Computed values

According to r2SCAN+rVV10, 1T-hafnium disulfide has a mean atomic volume of 22.3 Å³ per atom.
According to r2SCAN meta-GGA, ZnAlPS (Pmn21) has a mean atomic volume of 20.0 Å³ per atom.
At the HSE06 hybrid DFT level, Hf2AgN (P63/mmc, #194) shows a mean atomic volume of 16.2 Å³ per atom.
According to r2SCAN+U, BaFe2O4 (Cmc21) has a mean atomic volume of 15.6 Å³ per atom. Measurements on BaFe2O4 (Cmc21) find a volume of 15.40 Å³/atom (diffraction).
According to HSE06+D3, ScInTe3 (Cmc21) has a mean atomic volume of 29.9 Å³ per atom.
At the r2SCAN+rVV10 level, Ba2Mn2As2O (P63/mmc, #194) shows a mean atomic volume of 23.8 Å³ per atom.
At the r2SCAN meta-GGA level, DyNi6Si4 (P-6m2, #187) shows a mean atomic volume of 12.4 Å³ per atom.
According to r2SCAN meta-GGA, Pd5BiSe2 (I4/mmm, #139) has a mean atomic volume of 19.7 Å³ per atom.
At the r2SCAN meta-GGA level, RhAs2 (P21/c) shows a mean atomic volume of 17.5 Å³ per atom.
At the r2SCAN+rVV10 level, LuBeGe (P-6m2, #187) shows a mean atomic volume of 16.6 Å³ per atom.
At the r2SCAN+D4 level, wurtzite-derived Zn3MoN4 shows a mean atomic volume of 12.0 Å³ per atom. In the lab, it shows a volume of 12.33 Å³/atom (295 K, diffraction).
According to r2SCAN meta-GGA, Cd2ScSbO6 (P21/c, #14) has a mean atomic volume of 11.9 Å³ per atom.
At the r2SCAN meta-GGA level, Nb3Mo (Fm-3m) shows a mean atomic volume of 17.3 Å³ per atom.
At the r2SCAN meta-GGA level, Ga11S16 (P-4m2, #115) shows a mean atomic volume of 19.3 Å³ per atom.
At the r2SCAN0 level, Mg2CdO3 (P-3m1) shows a mean atomic volume of 10.3 Å³ per atom.
At the r2SCAN+U level, Sr4Ni3O9 (P321, #150) shows a mean atomic volume of 12.5 Å³ per atom.
According to HSE06 hybrid DFT, Y6WO12 (R-3, #148) has a mean atomic volume of 13.4 Å³ per atom. Experiment gives Y6WO12 (R-3) a volume of 13.48 Å³/atom (diffraction).
According to r2SCAN meta-GGA, GaAs (gallium arsenide) has a mean atomic volume of 22.8 Å³ per atom. Measurements on it find a volume of 22.59 Å³/atom (diffraction).
According to r2SCAN meta-GGA, TlZr3N2 (P63/mmc) has a mean atomic volume of 15.7 Å³ per atom.
At the r2SCANh level, Sr3Cu2O4Cl2 (I4/mmm) shows a mean atomic volume of 15.9 Å³ per atom.
According to r2SCAN meta-GGA, Ca3Re4Ge4 (I-43m, #217) has a mean atomic volume of 21.0 Å³ per atom.
According to r2SCAN+U, Mg3VO4 (I4/mmm, #139) has a mean atomic volume of 9.5 Å³ per atom.
According to r2SCAN+rVV10, G-phase Sc6Ni16Ge7 has a mean atomic volume of 13.2 Å³ per atom.
According to r2SCAN+rVV10, BiThTe (P4/nmm) has a mean atomic volume of 31.1 Å³ per atom.
According to r2SCAN meta-GGA, Y4Ni3Al16 (P4/mmm, #123) has a mean atomic volume of 17.5 Å³ per atom.
At the r2SCAN meta-GGA level, BaHg2Tl (Fm-3m, #225) (non-spin-polarized) shows a mean atomic volume of 30.3 Å³ per atom.
According to r2SCAN meta-GGA, chalcopyrite magnesium silicon phosphide has a mean atomic volume of 20.8 Å³ per atom. In experiments on it, the volume is 20.65 Å³/atom (diffraction).
According to HSEsol, ZnGaPS (R3m, #160) has a mean atomic volume of 19.7 Å³ per atom.
At the r2SCAN meta-GGA level, Bi6MgO12 (R-3) shows a mean atomic volume of 14.7 Å³ per atom.
At the r2SCAN+rVV10 level, CsNaZnTe2 (C2/c, #15) shows a mean atomic volume of 35.9 Å³ per atom.
At the r2SCAN meta-GGA level, Pb2P3O10 (Cm, #8) shows a mean atomic volume of 13.3 Å³ per atom.
At the HSE06 hybrid DFT level, LaSiH (Cmcm, #63) shows a mean atomic volume of 17.8 Å³ per atom.